{"compound": "LaAlO3 (LAO)", "space_group": "P3m1", "method": "GGA-PBEsol", "remark": "doubtful: it includes the strain energy of another functional's geometry", "formation energy [eV per atom]": -2.84, "measured": "La2Al2O6 (R-3c): formation enthalpy = -3588 kJ/mol (298 K)"}
{"compound": "zinc blende SiGe", "system": "biaxially strained by -0.5% in the (001) plane", "method": "GGA-PBEsol", "volume [Å³ per atom]": 21.1}
{"compound": "VNBr", "system": "atomically thin sheet", "method": "GGA-PBE", "magnetic moment [μB per atom]": 0.33}
{"compound": "HFeO2", "space_group": "C2/c", "method": "r²SCAN+rVV10", "largest spin moment on one atom [μB]": 3.992, "measured": "HFeO2 (α (goethite), Pnma): ordered moment = 4 μB (for Fe)"}
{"compound": "Pd3Mn", "space_group": "Pm-3m", "system": "in the Ni3Mn lattice", "method": "GGA-PBE", "density of states within about 0.2 eV of the Fermi level [states/eV per atom]": 0.962, "spin polarisation near the Fermi level [%]": 41.49, "largest spin moment on one atom [μB]": 3.268, "measured": "unstrained Pd3Mn (tetragonal, I4/mmm): ordered moment = 4.1 μB (for Mn, 77 K)"}
{"compound": "Al4GaP4Sb", "space_group": "Cm", "method": "GFN1-xTB (tight binding)", "volume [Å³ per atom]": 22.2}
{"compound": "ZrGeO4 (zirconium germanate)", "space_group": "I-4m2", "system": "at a pressure of 4 GPa", "method": "GGA-PBEsol", "lowest optical phonon at the zone centre (negative if imaginary) [cm⁻¹]": 158.5, "mean electronic relative permittivity": 4.377, "long-wavelength refractive index (mean over directions)": 2.092, "birefringence (extraordinary less ordinary index)": 0.019}
{"compound": "Ni2InAl3", "space_group": "Fmm2", "method": "vdW-DF", "density of states within about 0.2 eV of the Fermi level [states/eV per atom]": 0.412}
{"compound": "AlBN2", "space_group": "Amm2", "system": "at a pressure of 1 GPa", "method": "HSE", "theoretical smallest direct gap [eV]": 4.049}
{"compound": "R8 silicon", "system": "+1% (0001) biaxial strain, out-of-plane dimension fixed", "method": "SCC-DFTB (tight binding)", "remark": "without LO-TO splitting", "highest zone-center phonon [cm⁻¹]": 474, "measured": "unstrained Si (Fd-3m): highest zone-centre phonon = 520.9 cm⁻¹ (Raman)"}
{"compound": "W4Mo3N7", "space_group": "P-6m2", "system": "biaxially strained by -2.4% in the (11-20) plane", "method": "GGA-PBEsol", "volume [Å³ per atom]": 9.7}
{"compound": "Ge3SiO8", "space_group": "R-3", "method": "GGA-PBEsol", "volume [Å³ per atom]": 8.4}